Computed values

| Compound | Symmetry | System | Theory | Remark | Result | experiment |
|---|---|---|---|---|---|---|
| SnPb2SiGe4 | Amm2 | under biaxial strain of -0.75% in the (010) plane | DFT-LDA | - | energy relative to the unstrained cell 1.134 meV/atom; mean in-plane stress, positive in tension -0.912 GPa | - |
| B27 TiSi | - | -3.6% [010] uniaxial strain, lateral dimensions fixed | DFT (PBE) | - | mean distance to the nearest neighbour 2.451 Å; shortest distance from Si to its first shell of neighbours 2.362 Å; longest distance from Si to its first shell of neighbours 2.775 Å | - |
| tungsten iridium oxide (WIrO4) | Pmmm | -1% strain applied along the [100] axis | DFT (PBE) | - | calculated band gap 0.00 eV | - |
| hcp Mg | P63/mmc | +2.25% uniaxial strain along [11-20], other dimensions held | MACE-MPA-0 (machine-learned potential) | - | energy relative to the unstrained cell 2.054 meV/atom; uniaxial stress, positive in tension 1.233 GPa | - |
| L10 MnGa | P4/mmm | at 3 GPa | r2SCAN+rVV10 | - | net moment 1.38 μB per atom | - |
| LiNbO3-type LiTaO3 | - | under biaxial strain of -1% in the (0001) plane | PET-MAD-S 1.6 (machine-learned potential) | - | volume 10.3 Å³ per atom | unstrained LiTaO3 (R3c): volume 10.57 Å³/atom (293 K, diffraction) |
| Cd8Se3Te5 | Pm | Pm order with 54% unlike pairs | DFT-LDA | - | energy relative to the Pm order with 46% unlike pairs -2.202 meV/atom | - |
| HfSnO4 | P4/mmm | at 12 GPa | DFT (PBEsol) | - | volume 10.4 Å³ per atom | - |
| Ni2Cu5 intermetallic | R-3m | under biaxial strain of +1.2% in the (0001) plane | DFT-LDA | - | lattice constant a 2.493 Å; lattice constant c 42.09 Å; density 9.564 g/cm³; mean distance to the nearest neighbour 2.456 Å; shortest distance from Cu to its first shell of neighbours 2.449 Å; longest distance from Cu to its first shell of neighbours 2.494 Å | - |
| barium molybdenum chromium oxide (Ba5MoCr4O15) | Amm2 | - | PBE+U | - | lattice constant a 3.995 Å; lattice constant b 5.708 Å; lattice constant c 28.64 Å | - |
| Fe2CoNi intermetallic | Pmma | - | MEAM (force field) | without LO-TO splitting | top optical phonon 421 cm⁻¹ | - |
| TaMo2Cu2Al6 intermetallic | Cm | under biaxial strain of +1.6% in the (001) plane | revTPSS | - | density of states within about 0.4 eV of the Fermi level 0.445 states/eV per atom; energy relative to the unstrained cell 4.634 meV/atom; mean in-plane stress, positive in tension 3.095 GPa | - |
| cadmium mercury telluride (Cd5HgTe6) | P3m1 | - | PET-OMat-S (machine-learned potential) | - | shear modulus (Hill average) 12.86 GPa; Young's modulus (Hill average) 34.01 GPa; elastic constant C11 50.72 GPa; elastic constant C12 26.44 GPa; elastic constant C13 18.75 GPa; elastic constant C33 57.94 GPa | - |
| SiGe | P3m1 | +1.5% strain applied along the [0001] axis | DFT (PBEsol) | - | volume 21.7 Å³ per atom | - |
| cesium copper fluoride (CsCuF2) | R-3m | - | DFT-LDA | - | volume 15.6 Å³ per atom | - |
| ZrSeTe | - | atomically thin sheet, biaxially strained in plane by +3% | DFT (PBE) | doubtful | ionization potential 5.02 eV | - |
| Zn2As2O7 | C2/m | +1% strain applied along the [010] axis | DFT (PBE) | - | hole mass (harmonic mean over directions) 1.715 m_e; energy relative to the unstrained cell 0.305 meV/atom; uniaxial stress, positive in tension 0.850 GPa | - |
| ZrNb2 intermetallic | Fd-3m | - | r2SCAN meta-GGA | - | density of states within about 0.2 eV of the Fermi level 1.868 states/eV per atom | - |
| tantalum tungsten chromium carbide (Ta2W3CrC6) | Cm | - | DFT (PBE) | doubtful: it includes the strain energy of another functional's geometry | energy of formation -0.15 eV per atom | - |
| Mo2SSe3 | P-6m2 | under biaxial strain of -0.75% in the (0001) plane | GFN1-xTB (tight binding) | doubtful: it relaxed to a cell whose proportions differ from the given one's by over 8% | hole mass (harmonic mean over directions) 1.524 m_e; energy relative to the unstrained cell 1.128 meV/atom; mean in-plane stress, positive in tension -1.239 GPa | - |
| SrIn2Si2 | I4/mmm | - | DFT (PBEsol) | - | density of states within about 0.2 eV of the Fermi level 0.431 states/eV per atom | - |
| lead tin iodide (Pb3SnI8) | P3m1 | - | DFT-LDA | - | calculated smallest direct gap 1.855 eV | - |
| FeCo3 | Pmm2 | - | SevenNet-l3i5 (machine-learned potential) | - | volume 10.9 Å³ per atom | - |
| TiRuNiGa | P4mm | - | DFT (PBEsol) | doubtful | mean Fermi velocity 3.615 10⁵ m/s | - |